DFT results

As measured, CdTl4I6 (P4/mnc) has a volume of 37.16 Å³/atom (293 K, diffraction). DFT-PBEsol predicts that CdTl4I6 (P4/mnc) has an average volume per atom of 35.4 Å3/atom.
DFT-r2SCAN predicts that Bi4Pd3Ce3 (I-43d) has a longitudinal sound velocity of 3.19 km/s, a shear wave velocity of 1.57 km/s and a TD of 178 K.
DFT-r2SCAN gives full-Heusler SnZrNi2 an E_f of -0.49 eV per atom.
In the lab, MnS (rock salt, Fm-3m) shows a highest zone-centre phonon of 185 cm⁻¹ (infrared reflectance). PBE0 predicts that β-MnS (F-43m) (remark: without LO-TO splitting) has a highest Γ-point phonon frequency of 279 cm⁻¹.
rev-vdW-DF2 gives B2 TiNi (Pm-3m) a net spin moment of 0.00 μB per atom.
Experiment gives Cu2GeS3 (Cc) a band gap of 1.65 eV (powder, 295 K, quantum-efficiency edge). PBE+D3 predicts that monoclinic Cu2GeS3 has a calculated band gap of 0.15 eV.
Experimentally, FeO (Fm-3m) has a bulk modulus of 157 GPa (wüstite, adiabatic, nonstoichiometric oxide). LDA, Reuss's bound, as under hydrostatic pressure gives B1 FeO a bulk modulus K of 206 GPa.
revPBE gives wurtzite-derived Zn2PN3 an average volume per atom of 10.9 Å3/atom.
Measurements on CaMgSi2O6 (C2/c) find a bulk modulus of 113 GPa (clinopyroxene, elasticity measurement). DFT-HSE06 gives diopside (CaMgSi2O6) (C2/c) a bulk modulus K of 108 GPa.
As measured, RuSr2O4 (I4/mmm) has a Debye temperature of 410 K (calorimetric, T^3 term of the specific heat). BLYP predicts that layered perovskite RuSr2O4 (I4/mmm) has a longitudinal sound velocity of 6.06 km/s, a shear wave velocity of 3.33 km/s and a TD of 454 K.
When CdCu2GeS4 (Pmn21) is measured, the volume is 19.85 Å³/atom (diffraction). vdW-DF-cx predicts that wurtzite-stannite CdCu2GeS4 (Pmn2_1) has an average volume per atom of 19.6 Å3/atom.
r2SCAN with independent particles and HSE06's gap, where absorption reaches 1 per μm gives Cs2In2Te6O16 (P-1) (geometry optimized with r2SCAN) (remark: by direct transitions alone, 0.08 eV above the indirect gap) a calculated optical energy gap of 4.44 eV.
DFT-r2SCAN predicts that Ba4Ag3Ge20 (Pm-3n) has an E_f of -0.30 eV per atom.
As measured, Si (Fd-3m) has a Debye temperature of 625 K (diamond type). HSE06+D3 gives Si a TD of 662 K.
As measured, NaH (Fm-3m) has a formation enthalpy of -56.28 kJ/mol (298 K). DFT (LDA) predicts that rocksalt NaH has an E_f of -0.30 eV per atom.
When HfC (Fm-3m) is measured, the C44 is 180 GPa. OFR2 predicts that rocksalt HfC has a C33 of 528 GPa, a C44 of 177 GPa and a C66 of 177 GPa.
r2SCAN+rVV10, corrected for spin-orbit coupling gives PrPt2 (Fd-3m) an E_f of -1.08 eV per atom.
Experiment gives Nd10OSe14 (I41/acd) a = 15.598, c = 20.629 Å (293 K, diffraction). rev-vdW-DF2 predicts that Nd10OSe14 (I4_1/acd) has a unit-cell parameter a of 15.644 angstrom and a lattice parameter c of 20.681 angstrom.
In the lab, AgCs2SbCl6 (Fm-3m) shows a volume of 30.32 Å³/atom (213 K, diffraction). rev-vdW-DF2 predicts that AgCs2SbCl6 double perovskite (Fm-3m) has an average volume per atom of 30.4 Å3/atom.
In the lab, H3PO4 (P21/c) shows a volume of 10.14 Å³/atom (diffraction). PBE+D3 gives H3PO4 (P2_1/c) an average volume per atom of 10.1 Å3/atom.
DFT-r2SCAN gives PbCuAsS3 (Pmn21) a cohesive energy of 3.46 eV per atom.
As measured, WK2O4 (C2/m) has a = 12.39, b = 6.105, c = 7.56 Å (crystal structure determination, on the paper's own axes). BLYP predicts that WK2O4 (C2/m) has a unit-cell parameter a of 12.656 angstrom, a b-axis length of 6.365 angstrom, a lattice parameter c of 7.764 angstrom and a β of 116.34 °.
DFT (LDA) gives NbFeSb (F-43m) an E_f of -0.41 eV per atom.
In experiments on Hg3Bi2S2Cl8 (C2/m), the band gap is 3.26 eV (optical measurement). DFT-HSE06 gives Hg3Bi2S2Cl8 (C2/m) a calculated Eg^dir of 3.92 eV.
In experiments on Cs3Sb2Cl9 (P321), the optical gap is 2.86 eV (single crystal, 295 K, UV-vis absorption edge). HSE06, corrected for spin-orbit coupling predicts that alpha-Cs3Sb2Cl9 (P321) has a calculated band gap of 2.78 eV.
Measurements on ScAlO3 (Pnma) find a = 5.231, b = 7.2, c = 4.936 Å (293 K, diffraction, on the paper's own axes). r2SCANh predicts that ScAlO3 perovskite (Pnma) has a unit-cell parameter a of 5.212 angstrom, a b-axis length of 7.193 angstrom and a lattice parameter c of 4.917 angstrom.
In the lab, MgCa2Si2O7 (P-421m) shows a refractive index of 1.633 (akermanite, at 589 nm) and a size of the birefringence of 0.007 (akermanite, at 589 nm). DFT-PBEsol predicts that åkermanite (MgCa2Si2O7) (remark: of the electrons alone, at long wavelengths) has a refractive index (RI) of 1.72 and an optical birefringence of 0.00977.
r2SCAN0 gives ThBa3Se7 (Imm2) an E_f of -2.04 eV per atom.
r2SCAN+rVV10 gives paramelaconite (Cu4O3) a cohesive energy of 4.24 eV per atom.
vdW-DF3-opt2 predicts that Al2Co3Si3O12 (Ia-3d) (remark: in its own antiferromagnetic order) has a net spin moment of 0.00 μB per atom.
Experimentally, LiN3 (C2/m) has a bulk modulus of 19.1 GPa (equation of state). revPBE+D3, Reuss's bound, as under hydrostatic pressure predicts that LiN3 (C2/m) has a bulk modulus K of 35 GPa.
Experimentally, EuPO4 (P21/c) has a shear modulus of 63 GPa (monazite) and a Young's modulus of 162 GPa (polycrystal). DFT (LDA) gives monazite EuPO4 a modulus of elasticity in shear (isotropic) of 62.3 GPa, a polycrystalline elastic modulus E of 161 GPa, an isotropic Poisson's ratio of 0.288, a C11 of 266 GPa, a C12 of 66.1 GPa and a C13 of 73.8 GPa.